First-principles data

Task: estimate the G₀W₀@r²SCAN result for NaCaTi2VSiO10 in C2.
Answer: smallest direct quasiparticle gap from G0W0 on top of r2SCAN 5.00 eV and energy difference between the lowest direct and fundamental quasiparticle gaps (G₀W₀, r²SCAN starting point) 0.07 eV

Q: What does G₀W₀@r²SCAN give for H8Si7O3F6 in P1, #1 (start: r²SCAN)?
A: The smallest direct quasiparticle gap from G0W0 on top of r2SCAN is 5.50 eV and the energy difference between the lowest direct and fundamental quasiparticle gaps (G₀W₀, r²SCAN starting point) is 0.12 eV.

Task: estimate the G₀W₀@r²SCAN result for CdHg2Cl2F4 in P-3m1, #164.
Answer: smallest direct quasiparticle gap from G0W0 on top of r2SCAN 3.78 eV and energy difference between the lowest direct and fundamental quasiparticle gaps (G₀W₀, r²SCAN starting point) 0.00 eV

Q: What does G₀W₀@r²SCAN give for K2TeSe2 in Cmc21, #36 (start: r²SCAN)?
A: The smallest direct quasiparticle gap from G0W0 on top of r2SCAN is 1.78 eV and the energy difference between the lowest direct and fundamental quasiparticle gaps (G₀W₀, r²SCAN starting point) is 0.09 eV.

Q: What does G₀W₀@r²SCAN give for RbSbTe2 in R-3m, #166 (start: r²SCAN)?
A: The smallest direct quasiparticle gap from G0W0 on top of r2SCAN is 1.72 eV and the energy difference between the lowest direct and fundamental quasiparticle gaps (G₀W₀, r²SCAN starting point) is 0.41 eV.

Q: What does G₀W₀@r²SCAN give for Cs2SiAs2 in Ibam, #72?
A: The smallest direct quasiparticle gap from G0W0 on top of r2SCAN is 2.69 eV and the energy difference between the lowest direct and fundamental quasiparticle gaps (G₀W₀, r²SCAN starting point) is 0.43 eV.

Task: estimate the G₀W₀@r²SCAN result for ZnMgRb4O4 in I222, #23.
Answer: smallest direct quasiparticle gap from G0W0 on top of r2SCAN 4.86 eV and energy difference between the lowest direct and fundamental quasiparticle gaps (G₀W₀, r²SCAN starting point) 0.12 eV

Task: estimate the G₀W₀@r²SCAN result for SrHF3 in P4/nmm, #129 (start: r²SCAN).
Answer: smallest direct quasiparticle gap from G0W0 on top of r2SCAN 11.69 eV and energy difference between the lowest direct and fundamental quasiparticle gaps (G₀W₀, r²SCAN starting point) 0.02 eV

Task: estimate the G₀W₀@r²SCAN result for AlNaSe2 in I-42d, #122.
Answer: smallest direct quasiparticle gap from G0W0 on top of r2SCAN 4.56 eV and energy difference between the lowest direct and fundamental quasiparticle gaps (G₀W₀, r²SCAN starting point) 0.00 eV

Q: What does G₀W₀@r²SCAN give for SnBeK2S4 in I-42m, #121?
A: The smallest direct quasiparticle gap from G0W0 on top of r2SCAN is 4.34 eV and the energy difference between the lowest direct and fundamental quasiparticle gaps (G₀W₀, r²SCAN starting point) is 0.04 eV.

Task: estimate the G₀W₀@r²SCAN result for Sr4SiAs4 in I-42m (start: r²SCAN).
Answer: smallest direct quasiparticle gap from G0W0 on top of r2SCAN 1.78 eV and energy difference between the lowest direct and fundamental quasiparticle gaps (G₀W₀, r²SCAN starting point) 0.10 eV

Task: estimate the G₀W₀@r²SCAN result for β-GaSe in P63/mmc, #194.
Answer: smallest direct quasiparticle gap from G0W0 on top of r2SCAN 2.22 eV and energy difference between the lowest direct and fundamental quasiparticle gaps (G₀W₀, r²SCAN starting point) 0.00 eV
In experiments on it, the smallest direct gap is 1.97 eV (powder, diffuse reflectance).

Q: What does G₀W₀@r²SCAN give for AgTe in P21/c, #14 (start: r²SCAN)?
A: The smallest direct quasiparticle gap from G0W0 on top of r2SCAN is 1.19 eV and the energy difference between the lowest direct and fundamental quasiparticle gaps (G₀W₀, r²SCAN starting point) is 0.27 eV.
As measured, AgTe (orthorhombic, Pnma) has a band gap of 0.73 eV.

Task: estimate the G₀W₀@r²SCAN result for Tl2ZrB2O6 in R-3m, #166 (start: r²SCAN).
Answer: smallest direct quasiparticle gap from G0W0 on top of r2SCAN 5.23 eV and energy difference between the lowest direct and fundamental quasiparticle gaps (G₀W₀, r²SCAN starting point) 0.00 eV

Task: estimate the G₀W₀@r²SCAN result for HfO(ClO2)2 in C2221.
Answer: smallest direct quasiparticle gap from G0W0 on top of r2SCAN 6.08 eV and energy difference between the lowest direct and fundamental quasiparticle gaps (G₀W₀, r²SCAN starting point) 0.03 eV

Q: What does G₀W₀@r²SCAN give for KCdN3O6 in R3, #146?
A: The smallest direct quasiparticle gap from G0W0 on top of r2SCAN is 5.65 eV and the energy difference between the lowest direct and fundamental quasiparticle gaps (G₀W₀, r²SCAN starting point) is 0.01 eV.

Task: estimate the G₀W₀@r²SCAN result for Ca2Ti3O8 in C2/m (start: r²SCAN).
Answer: smallest direct quasiparticle gap from G0W0 on top of r2SCAN 5.03 eV and energy difference between the lowest direct and fundamental quasiparticle gaps (G₀W₀, r²SCAN starting point) 0.19 eV

Task: estimate the G₀W₀@r²SCAN result for SbF3 in Ama2, #40 (start: r²SCAN).
Answer: smallest direct quasiparticle gap from G0W0 on top of r2SCAN 8.06 eV and energy difference between the lowest direct and fundamental quasiparticle gaps (G₀W₀, r²SCAN starting point) 0.54 eV

Q: What does G₀W₀@r²SCAN give for Ga3InSe6 in P1, #1?
A: The smallest direct quasiparticle gap from G0W0 on top of r2SCAN is 2.14 eV and the energy difference between the lowest direct and fundamental quasiparticle gaps (G₀W₀, r²SCAN starting point) is 0.00 eV.

Task: estimate the G₀W₀@r²SCAN result for MgGa2I4 in C2/m (start: r²SCAN).
Answer: smallest direct quasiparticle gap from G0W0 on top of r2SCAN 3.45 eV and energy difference between the lowest direct and fundamental quasiparticle gaps (G₀W₀, r²SCAN starting point) 0.17 eV

Task: estimate the G₀W₀@r²SCAN result for CdLuCCl in P-3m1, #164 (start: r²SCAN).
Answer: smallest direct quasiparticle gap from G0W0 on top of r2SCAN 2.25 eV and energy difference between the lowest direct and fundamental quasiparticle gaps (G₀W₀, r²SCAN starting point) 0.00 eV

Task: estimate the G₀W₀@r²SCAN result for In2Mg2Te5 in P-3m1, #164.
Answer: smallest direct quasiparticle gap from G0W0 on top of r2SCAN 1.37 eV and energy difference between the lowest direct and fundamental quasiparticle gaps (G₀W₀, r²SCAN starting point) 0.04 eV

Task: estimate the G₀W₀@r²SCAN result for chalcopyrite-type LiPN2.
Answer: smallest direct quasiparticle gap from G0W0 on top of r2SCAN 6.86 eV and energy difference between the lowest direct and fundamental quasiparticle gaps (G₀W₀, r²SCAN starting point) 0.92 eV

Task: estimate the G₀W₀@r²SCAN result for rocksalt CsF (start: r²SCAN).
Answer: smallest direct quasiparticle gap from G0W0 on top of r2SCAN 9.45 eV and energy difference between the lowest direct and fundamental quasiparticle gaps (G₀W₀, r²SCAN starting point) 0.40 eV

Q: What does G₀W₀@r²SCAN give for SnNaAs in P63mc, #186?
A: The smallest direct quasiparticle gap from G0W0 on top of r2SCAN is 1.24 eV and the energy difference between the lowest direct and fundamental quasiparticle gaps (G₀W₀, r²SCAN starting point) is 0.24 eV.
Experimentally, it has a smallest direct gap of 0.76 eV (powder, diffuse reflectance).

Task: estimate the G₀W₀@r²SCAN result for inverse spinel Mg2TiO4 in Imma.
Answer: smallest direct quasiparticle gap from G0W0 on top of r2SCAN 5.26 eV and energy difference between the lowest direct and fundamental quasiparticle gaps (G₀W₀, r²SCAN starting point) 0.04 eV

Q: What does G₀W₀@r²SCAN give for delafossite ScAgO2 in R-3m, #166?
A: The smallest direct quasiparticle gap from G0W0 on top of r2SCAN is 4.34 eV and the energy difference between the lowest direct and fundamental quasiparticle gaps (G₀W₀, r²SCAN starting point) is 0.64 eV.

Task: estimate the G₀W₀@r²SCAN result for K4P3H7 in R3.
Answer: smallest direct quasiparticle gap from G0W0 on top of r2SCAN 5.27 eV and energy difference between the lowest direct and fundamental quasiparticle gaps (G₀W₀, r²SCAN starting point) 0.00 eV

Q: What does G₀W₀@r²SCAN give for Sn2Hg5F12 in P-1, #2 (start: r²SCAN)?
A: The smallest direct quasiparticle gap from G0W0 on top of r2SCAN is 3.78 eV and the energy difference between the lowest direct and fundamental quasiparticle gaps (G₀W₀, r²SCAN starting point) is 0.26 eV.

Task: estimate the G₀W₀@r²SCAN result for InZn2AgS4 in Pmn21, #31.
Answer: smallest direct quasiparticle gap from G0W0 on top of r2SCAN 2.45 eV and energy difference between the lowest direct and fundamental quasiparticle gaps (G₀W₀, r²SCAN starting point) 0.00 eV

Task: estimate the G₀W₀@r²SCAN result for ScSbO4 in P2/c.
Answer: smallest direct quasiparticle gap from G0W0 on top of r2SCAN 5.31 eV and energy difference between the lowest direct and fundamental quasiparticle gaps (G₀W₀, r²SCAN starting point) 0.04 eV

Task: estimate the G₀W₀@r²SCAN result for Sb2AsO8P in Pm, #6 (start: r²SCAN).
Answer: smallest direct quasiparticle gap from G0W0 on top of r2SCAN 6.06 eV and energy difference between the lowest direct and fundamental quasiparticle gaps (G₀W₀, r²SCAN starting point) 0.34 eV